Computed values

Calculations on InSnSb (No. 186) with DFT (PBEsol) yield a polycrystalline shear modulus in the Voigt-Reuss-Hill approximation of 19.32 GPa, an E_Hill of 49.99 GPa, a single-crystal elastic constant C11 of 58.67 GPa, a single-crystal elastic constant C12 of 30.33 GPa, a single-crystal elastic constant C13 of 31.04 GPa and a single-crystal elastic constant C33 of 61.80 GPa.

With DFT (r2SCAN), we obtain for K2TeBr4I2 (No. 12) a volume of 38.0 Å³ per atom.

Calculations on InGaN2 (No. 160) with hybrid DFT (HSE06) yield a theoretical bandgap of 1.26 eV. As measured, In0.5Ga0.5N (alloy, wurtzite, P63mc) has a band gap of 1.75 eV (film, 295 K, optical absorption).

With DFT (LDA), we obtain for WO2 (No. 225) (+0.5% biaxial strain in the (001) plane) a volume of 9.6 Å³ per atom. Experiment gives unstrained WO2 (P21/c) a volume of 11.09 Å³/atom (diffraction).

With DFT (r2SCAN), we obtain for ZnS (P3m1) (+2% biaxial strain in the (11-20) plane) a ΔE vs. the undeformed cell of 6.982 meV/atom and a half-trace of the in-plane stress tensor (compression negative) of 2.838 GPa.

With SevenNet-l3i5 (machine-learned potential), we obtain for CdZn4O2Te3 (R3m) a lowest zone-center optical phonon frequency (negative if imaginary) of -113.9 1/cm.

With DFT (r2SCAN), we obtain for NaO (No. 194) a crystallographic density Dx of 2.654 g/cm³, a nearest-neighbor distance averaged over all atoms of 1.963 Å, a unit-cell parameter a of 3.680 Å, a unit-cell parameter c of 8.321 Å and a mean Na-site bond distance (CN = 6) of 2.378 Å. Experimentally, NaO (hexagonal, P-62m) has a density of 2.6 g/cm³.

Calculations on MgZnHg4S5Se (No. 8) with DFT (PBEsol) yield a formation energy of -0.48 eV/atom.

Calculations on TaV2MoO6 (No. 146) (at 2.5 GPa) with DFT (r2SCAN) (remark: doubtful) yield a volumetric change of -1.302 %.

With hybrid DFT (HSE06), we obtain for InGa3AlN5 (No. 160) a volume of 12.0 Å³ per atom.

With DFT (PBEsol), we obtain for RbAsCl3F (P1) a theoretical lowest direct band-gap energy E_dir of 3.696 eV.

Calculations on LaPdCuZn (No. 160) with DFT (PBEsol) yield a bulk modulus B0 of 83 GPa.

With evGW0@r2SCAN, we obtain for KNaCdTe2 (No. 119) a theoretical bandgap of 2.07 eV.

Calculations on WZr4TiN6 (No. 99) (on the lattice of HfZr4TiN6) with r2SCAN+D3(BJ)-ATM yield a DOS within ~0.4 eV of EF of 0.434 states/eV per atom.

Calculations on TiWCr2 (No. 225) with DFT (LDA) yield a volume of 13.0 Å³ per atom.

With SevenNet-l3i5+D3(BJ) (machine-learned potential), we obtain for NaGaSbH (No. 156) a formation energy of -0.22 eV/atom.

Calculations on Ti3Zn2Cd (Cmmm) with MACE-MPA-0 (machine-learned potential) yield a lowest zone-center optical phonon frequency (negative if imaginary) of 116.0 1/cm.

Calculations on MoIrSi (No. 74) (on the lattice of MoIrAl) with BEEF-vdW yield a theoretical bandgap of 0.00 eV.

Calculations on SiSn (No. 156) (+2.4% biaxial strain in the (10-10) plane, other dimensions held) with SevenNet-0 (machine-learned potential) yield a ΔE vs. the undeformed cell of 10.35 meV/atom and a half-trace of the in-plane stress tensor (compression negative) of 2.466 GPa.

Calculations on MnTiF6 (R-3) (on the lattice of MnNiF6) with DFT (PBEsol) yield a lowest zone-center optical phonon frequency (negative if imaginary) of 124.1 1/cm.

Calculations on BaAgCu (P-6m2) with DFT (LDA) yield a formation energy of -0.08 eV/atom.

With PET-MAD-S 1.6 (machine-learned potential), we obtain for Cd2SnGeAs4 (No. 121) a formation energy of -0.14 eV/atom.

With AM05, we obtain for Ni2CuZn4 (I4/mmm) a volume of 12.9 Å³ per atom.

Calculations on MgNa2SiSe4 (No. 121) (on the lattice of MgAg2SiSe4) with hybrid DFT (HSE06) yield a lowest zone-center optical phonon frequency (negative if imaginary) of 45.93 1/cm.

Calculations on MgZnO2 (No. 59) (+0.75% biaxial strain in the (100) plane) with DFT (r2SCAN) yield a unit-cell parameter a of 2.989 Å, a unit cell dimension b of 4.263 Å, a unit-cell parameter c of 6.033 Å, a crystallographic density Dx of 5.256 g/cm³, a nearest-neighbor distance averaged over all atoms of 2.107 Å and a shortest bond length from O to its first coordination sphere of 2.098 Å.

With DFT (PBEsol), we obtain for ε-Bi2O3 (-3% biaxial strain in the (100) plane) a lowest zone-center optical phonon frequency (negative if imaginary) of 27.89 1/cm, an average electronic part of the relative permittivity of 6.017 and a long-wavelength refractive index n∞ averaged over polarisation directions of 2.453. Measurements on unstrained Bi2O3 (P21/c) find a refractive index of 2.48 (at 580 nm).

With DFT (r2SCAN), we obtain for PbS2 (No. 227) (on the lattice of SnS2) (remark: without LO-TO splitting) a highest optical phonon frequency at Γ of 293 1/cm.

Calculations on YFCl2 (No. 15) with DFT (r2SCAN) yield a low-frequency dielectric constant of 10.2.

Calculations on SrSc2O4 (No. 227) with DFT (PBEsol) yield a volume of 13.9 Å³ per atom.

With mBEEF, we obtain for Ba4GeP (P4/mmm) a theoretical bandgap of 0.00 eV.

Calculations on In3GaTeSeS2 (No. 8) with HSE06+D3(BJ) yield a bulk modulus B0 of 32 GPa.

Calculations on Cr2CSn (No. 194) with SevenNet-0 (machine-learned potential) yield a volume of 12.7 Å³ per atom.